First-principles data

OFR2 run on VCuAg2Te4 (space group P-42m) finished: volume = 28.9 Å3/atom
GGA-PBEsol run on Ga4CO4 (space group I-4) finished: volume = 13.0 Å3/atom
HSE run on Ga4As3Bi (space group P-43m) finished: volume = 25.0 Å3/atom
rVV10 run on 2H-MoTe2 (space group P63/mmc) finished: volume = 26.6 Å3/atom [experiment: volume 24.96 Å³/atom (diffraction)]